Computed values

BaSm₂ZnO₅ (barium samarium zinc oxide) (No. 62) / HSEsol / clamped-ion dielectric permittivity ε(∞) 4.12
rutile MnF₂ (No. 136) / B3LYP (remark: the highest polar mode's) / zone-center TO phonon frequency 334 cm-1
magnetoplumbite-type Fe₁₂BaO₁₉ / revPBE+D3 (remark: D3 may have made this false) / mean atomic volume 10.8 Å³ per atom; vs observed: volume 10.55 Å³/atom (diffraction)
B19 TiPd (Pmma) / vdW-DF3-opt2 / heat of formation -0.56 eV/atom
orthorhombic PdSe2 (Pbca) / r2SCANh (remark: without LO-TO splitting) / highest-frequency Γ mode without LO–TO splitting 278 cm-1; vs observed: highest zone-centre phonon 271.5 cm⁻¹ (orthorhombic puckered pentagonal layered, 300 K, Raman)
A15 Nb3Pb (Pm-3n) / LAK / lattice parameter a 5.435 Å; vs observed: a = 5.333 Å (diffraction)
spinel Fe₂ZnO₄ / revPBE (remark: in its own antiferromagnetic order) / net magnetization 0.00 μB per atom
orthorhombic SiSe₂ (No. 72) / r2SCAN+D4 / heat of formation -0.50 eV/atom; vs observed: formation enthalpy -180 kJ/mol (298 K, thermochemical tables)
calomel (HgCl) / revTPSS / computed electronic band gap 2.83 eV; vs observed: band gap 3.5 eV
CsCl-type RhHo / vdW-DF-cx (remark: 4f moments left out) / spin moment per Rh atom 0.00 μ_B
rutile NiF₂ (No. 136) / r2SCAN0 (remark: in its own antiferromagnetic order) / net magnetization 0.00 μB per atom
defect chalcopyrite Ga₂ZnSe₄ (No. 82) / revPBE / lattice parameter a 5.704 Å / unit-cell parameter c 11.181 Å; vs observed: a = 5.496, c = 10.99 Å (defect chalcopyrite, 298 K, structure uncertain)
full-Heusler SnMnCo₂ / PBE0 / spin moment per Co atom 1.75 μ_B / spin moment per Mn atom 4.03 μ_B; vs observed: ordered moment 0.75 μB (L2_1, for Co), ordered moment 4 μB (L2_1, for Mn)
Pb₄B₂O₁₀S (No. 14) / revPBE+D3 (remark: D3 may have made this false) / mean atomic volume 15.4 Å³ per atom; vs observed: volume 14.55 Å³/atom (294 K, diffraction)
cristobalite-like BPO₄ / DFT-HSE06 (remark: of the electrons alone, at long wavelengths) / refraction index 1.57 / birefringence magnitude 0.00447; vs observed: refractive index 1.597 (high-cristobalite type, at 589 nm, mean index), size of the birefringence 0.0052 (at 1014 nm)
cubic AlP / PBE0 / computed electronic band gap 2.96 eV; vs observed: band gap 2.45 eV (300 K, indirect)